Q: What does r²SCAN give for SrPd4P3 [P4/mmm]?
A: The calculated band-gap energy is 0.00 eV.

Q: What does r²SCAN give for Al4SiC4 [Pnma]?
A: The calculated band-gap energy is 1.58 eV.
Measurements on Al4SiC4 (hexagonal wurtzite-type Al4SiC4, P63mc) find a band gap of 2.5 eV (phase modulated spectroscopic ellipsometry).

Task: estimate the DD-r2SCANH with spin-orbit coupling result for TlAgTe [Pnma].
Answer: calculated band-gap energy 0.89 eV

Q: What does HSE give for MgTaO4 [P-1]?
A: The calculated band-gap energy is 4.80 eV.

Q: What does G0W0 with spin-orbit coupling give for SrCaTi2O6 [Cmcm]?
A: The calculated band-gap energy is 3.86 eV.

Q: What does HSE give for G-type La2Si2O7?
A: The calculated band-gap energy is 6.91 eV.

Q: What does r2SCANh give for MgHgSi2As4 [I-4]?
A: The calculated band-gap energy is 1.64 eV.

Task: estimate the G0W0 with spin-orbit coupling result for Sr24Hf3ZrO32 [Pm-3m].
Answer: calculated band-gap energy 5.80 eV

Q: What does HSE give for LaAsO4 [I41/a]?
A: The calculated band-gap energy is 6.30 eV.

Task: estimate the HSE result for BeP2 [C2/c].
Answer: calculated band-gap energy 1.54 eV

Task: estimate the r2SCAN+rVV10 result for Hf3CuO [Cmcm].
Answer: calculated band-gap energy 0.00 eV

Task: estimate the GW (G0W0 from r2SCAN) result for Ca3MgS4 [P4/mmm].
Answer: calculated band-gap energy 4.42 eV

Q: What does r²SCAN give for LaIrO4 [P21/c]?
A: The calculated band-gap energy is 0.00 eV.

Task: estimate the HSE result for Ca2LaFe2GaO8 [Pmc21].
Answer: calculated band-gap energy 3.61 eV

Q: What does r2SCAN+rVV10 give for PdPtTe3 [R-3m]?
A: The calculated band-gap energy is 0.00 eV.

Q: What does evGW0 give for orthorhombic Zr3N4?
A: The calculated band-gap energy is 1.97 eV.
Measurements on Zr3N4 (Pnma) find a band gap of 1.8 eV (optical absorption).